First-principles data

Q: What does r²SCAN give for a monoclinic Zr3Zn4In2(010) slab (C2/m, No. 12) (4.4 Å thick film)?
A: The calculated band gap is 0.00 eV.

Task: estimate the PBEsol result for a hexagonal Ga2AlSb3(10-10) slab (P6_3mc, No. 186) (7.5 Å thick film).
Answer: ionization potential 4.67 eV

Q: What does r2SCAN+D4+SOC give for an orthorhombic ordered Rb0.5Li0.5Cl(100) slab (Cmcm, No. 63) (4.1 Å thick film) (remark: doubtful: it includes the strain energy of another functional's geometry)?
A: The surface energy is 0.26 J/m².

Q: What does PBEsol give for Ti-site vanadium in tetragonal TiCoPtAl (I-4m2, No. 119) (1 out of 8)?
A: The density of states within about 0.4 eV of the Fermi level is 0.643 states/eV per atom, the spin polarisation near the Fermi level is 8.71 %, the net spin moment of the cell is 1.089 μB and the largest spin moment on one atom is 0.819 μB.

Task: estimate the PBEsol result for tetragonal LaSc5Al4 (P4/mmm, No. 123).
Answer: bulk modulus 64 GPa

Q: What does r²SCAN give for tetragonal LaAuGa6 (P4/mmm, No. 123)?
A: The lattice constant a is 4.516 Å, the lattice constant c is 7.713 Å, the density is 7.962 g/cm³, the mean distance to the nearest neighbour is 2.654 Å and the mean distance from Ga to its 5 nearest neighbours is 2.613 Å.

Task: estimate the PBEsol result for a rhombohedral LaAgAl4Ge2(10-10) slab (R-3m, No. 166) (3.7 Å thick film).
Answer: surface energy 1.22 J/m²

Task: estimate the PBEsol result for a tetragonal RuPtNi2Al2(110) slab (P4mm, No. 99) (7.9 Å thick film).
Answer: work function 4.93 eV

Q: What does rMS-RPBEl give for trigonal La3RhPt2Sn3 (P31m, No. 157)?
A: The density of states within about 0.4 eV of the Fermi level is 0.419 states/eV per atom.

Task: estimate the r2SCAN+rVV10 result for an orthorhombic MoP2(100) slab (Cmc2_1, No. 36) (9.4 Å thick film).
Answer: density of states within about 0.2 eV of the Fermi level 0.591 states/eV per atom

Q: What does rev-vdW-DF2 give for Pt_Ag in rhombohedral Mg4PdAg2 (R-3m, No. 166) (1 out of 8) (remark: doubtful: it includes the strain energy of another functional's geometry)?
A: The substitution energy is -1.43 eV.

Task: estimate the HSE06 result for a neutral I interstitial in Sr4GeTeI2 (P2/m) (32-atom cell, from the pure elements) (remark: doubtful: it includes the strain energy of another functional's geometry).
Answer: defect formation energy -1.13 eV

Task: estimate the PBEsol result for c-BP.
Answer: volume 11.6 Å³ per atom
Experimentally, BP (F-43m) has a volume of 11.68 Å³/atom (diffraction).

Q: What does r2SCAN+rVV10 give for ScBiSb2Se6 (Cm)?
A: The calculated band gap is 0.94 eV.

Task: estimate the SevenNet-0 (machine-learned potential) result for monoclinic CaTl2Br4 (C2/m, No. 12) (remark: without LO-TO splitting).
Answer: top optical phonon 174 cm⁻¹

Q: What does PET-OMat-S+D3(BJ) (machine-learned potential) give for rhombohedral ordered Cd0.2Zn0.8Se0.2Te0.8 (R3m, No. 160) (remark: without LO-TO splitting)?
A: The top optical phonon is 220 cm⁻¹.

Task: estimate the r²SCAN result for tetragonal Sr3Mg4Y (P4/mmm, No. 123).
Answer: density of states within about 0.4 eV of the Fermi level 0.849 states/eV per atom

Q: What does rMS-RPBEl give for Si_Ga (4-fold site) in orthorhombic Ca2AgGa3Al4 (C222, No. 21) (1 out of 9) (remark: doubtful: it includes the strain energy of another functional's geometry)?
A: The substitution energy is 0.37 eV.

Task: estimate the HSE06 result for the (001) surface of ZnInGa (C2/m) (11.9 Å film).
Answer: calculated band gap 0.00 eV

Q: What does LDA give for Li_Cu in tetragonal CaY2Cu (P4/mmm, No. 123) (1 out of 8)?
A: The density of states within about 0.4 eV of the Fermi level is 1.335 states/eV per atom.

Task: estimate the MACE-MPA-0 (machine-learned potential) result for Cd_Sn (site 2 of 2) in orthorhombic FeSn2 (Fmmm, No. 69) (1 out of 24).
Answer: substitution energy 0.30 eV

Task: estimate the HSEsol+SOC result for Rb2KNaPb4Sb4 (Cm) (remark: doubtful: it includes the strain energy of another functional's geometry).
Answer: energy of mixing from RbKPb2Sb2 and RbNaPb2Sb2 in the P3m1 structure 4.696 meV/atom

Q: What does PET-OMat-S (machine-learned potential) give for hexagonal Pt3Al2 (P6_3/mmc, No. 194) (remark: without LO-TO splitting)?
A: The top optical phonon is 423 cm⁻¹.

Task: estimate the WC result for HfTiRu (Cmcm).
Answer: density of states within about 0.4 eV of the Fermi level 1.017 states/eV per atom

Task: estimate the PBEsol result for monoclinic Cs2Sr2STe2 (C2/m, No. 12).
Answer: shear modulus (Hill average) 6.35 GPa, Young's modulus (Hill average) 16.58 GPa, Poisson's ratio (Hill average) 0.305, longitudinal speed of sound in a polycrystal 2.415 km/s, transverse speed of sound in a polycrystal 1.279 km/s and elastic Debye temperature 120.1 K

Task: estimate the HSE06 result for a neutral Hf vacancy in MgHfO3 (R-3) (40-atom cell, from the pure elements) (remark: doubtful: it includes the strain energy of another functional's geometry).
Answer: defect formation energy 16.83 eV

Task: estimate the r2SCAN+SOC result for ZrTiN (Pmmn).
Answer: density of states within about 0.4 eV of the Fermi level 0.663 states/eV per atom

Q: What does MS-B86bl give for the (100) surface of Np (P4/nmm) (9.1 Å film)?
A: The calculated band gap is 0.00 eV.
In experiments on bulk Np (β, P4/nmm), the band gap is 0 eV (metallic, no gap).

Q: What does r2SCAN+D3(BJ) give for neutral Va_Ag in monoclinic SrAg2RhF8 (P2/m, No. 10) (36-atom host supercell, chemical potentials taken from the elemental phases) (remark: doubtful: it includes the strain energy of another functional's geometry)?
A: The defect formation energy is 1.40 eV.

Task: estimate the mTASK result for rhombohedral Sc3HfPd4 (R-3m, No. 166).
Answer: calculated band gap 0.00 eV

Q: What does MACE-MPA-0 (machine-learned potential) give for neutral Va_O (site 2 of 6) in monoclinic SrTaNO2 (Pm, No. 6) (30-atom host supercell, chemical potentials taken from the elemental phases)?
A: The defect formation energy is 6.00 eV.

Q: What does HSE06 give for S substituting for Cl in Cs2CaCl2I2 (I4/mmm) (1 in 10)?
A: The lattice constant a is 5.525 Å, the lattice constant c is 19.33 Å, the mean distance from the doped site to its 2 nearest neighbours is 2.790 Å and the change in volume per atom is 0.385 %.